Q: What does r²SCAN give for La₂MgAl₃ (space group R3̄m, #166)?
A: The bulk elastic modulus is 61 GPa.

Task: estimate the r²SCAN result for SrTiSi2O7 (space group Cmcm).
Answer: bulk elastic modulus 105 GPa

Task: estimate the r²SCAN result for BiNiIO₆ (space group P3̄1c, #163).
Answer: bulk elastic modulus 140 GPa

Task: estimate the r2SCAN+rVV10 result for MgHgSe2 (space group I-42d).
Answer: bulk elastic modulus 52 GPa

Q: What does r2SCAN+rVV10 give for TeSe₃O (space group P1, #1)?
A: The bulk elastic modulus is 15 GPa.

Q: What does GGA-PBEsol give for Sc₃Co₄P₄ (space group Immm, #71)?
A: The bulk elastic modulus is 187 GPa.

Q: What does r²SCAN give for LaIn₃ (space group Pm3̄m, #221) (NSP calculation)?
A: The bulk elastic modulus is 55 GPa.

Task: estimate the r²SCAN result for Ba5B4O10F2 (space group C2/c).
Answer: bulk elastic modulus 69 GPa

Q: What does r2SCAN+U give for Nd4Cu2O7 (space group C2/m)?
A: The bulk elastic modulus is 126 GPa.

Task: estimate the r2SCAN+rVV10 result for Ge2Se3 (space group R-3m).
Answer: bulk elastic modulus 40 GPa

Task: estimate the r²SCAN result for Ti₃Ta₂C₄ (space group C2/m, #12).
Answer: bulk elastic modulus 235 GPa

Task: estimate the r²SCAN result for Sc₆Ga₂N (space group Fm3̄m, #225).
Answer: bulk elastic modulus 86 GPa

Q: What does r²SCAN give for MgZn₂Te₃ (space group Cmc2₁, #36)?
A: The bulk elastic modulus is 45 GPa.

Q: What does r²SCAN give for MoSn₂ (space group I4/mmm, #139)?
A: The bulk elastic modulus is 136 GPa.

Task: estimate the r2SCAN+U result for LiV4O10 (space group Pmn21).
Answer: bulk elastic modulus 55 GPa

Task: estimate the r²SCAN result for BaSr₈Ca₄ (space group I4/m, #87).
Answer: bulk elastic modulus 13 GPa

Task: estimate the r2SCAN+U result for BaMo₄(PO₄)₆ (space group P1, #1).
Answer: bulk elastic modulus 61 GPa

Q: What does r²SCAN give for TaCr2 (space group P63/mmc)?
A: The bulk elastic modulus is 260 GPa.

Q: What does r²SCAN give for Cu₂ZnSiSe₂S₂ (space group C2, #5)?
A: The bulk elastic modulus is 80 GPa.

Q: What does r²SCAN give for CaYCuAs₂ (space group P6₃mc, #186)?
A: The bulk elastic modulus is 73 GPa.

Q: What does r²SCAN give for V₃N₂ (space group Pmn2₁, #31)?
A: The bulk elastic modulus is 225 GPa.

Q: What does r2SCAN+rVV10 give for Sr₂Ga₂S₅ (space group Pbca, #61)?
A: The bulk elastic modulus is 47 GPa.

Task: estimate the r²SCAN result for KIrSe₂ (space group P3̄m1, #164).
Answer: bulk elastic modulus 65 GPa

Task: estimate the GGA-PBEsol result for PbZrO₄ (space group P2/c, #13).
Answer: bulk elastic modulus 140 GPa

Q: What does r²SCAN give for TiV₃Zn₂C₂ (space group P3m1, #156)?
A: The bulk elastic modulus is 161 GPa.

Task: estimate the r2SCAN+rVV10 result for Ag₃GeTe₄ (space group I4̄2m, #121).
Answer: bulk elastic modulus 49 GPa

Task: estimate the r2SCAN+U+rVV10 result for CoAl₃O₆ (space group R3, #146).
Answer: bulk elastic modulus 263 GPa

When BaCrO4 (Pnma) is measured, the bulk modulus is 53 GPa.
Q: What does r2SCAN+U give for BaCrO₄ (space group Pnma, #62) (NSP calculation)?
A: The bulk elastic modulus is 55 GPa.

Q: What does r2SCAN+rVV10 give for Li₇Cu₂N₃ (space group R3̄m, #166)?
A: The bulk elastic modulus is 73 GPa.

Task: estimate the r2SCAN+rVV10 result for Ca₅Cu₂N₄ (space group P4/ncc, #130).
Answer: bulk elastic modulus 74 GPa

Q: What does r²SCAN give for ordered FeGa₀.₂₅Al₀.₇₅ (space group P4/mmm, #123)?
A: The bulk elastic modulus is 142 GPa.

Experiment gives TiCo (Pm-3m) a bulk modulus of 154 GPa.
Q: What does r²SCAN give for B2 TiCo?
A: The bulk elastic modulus is 161 GPa.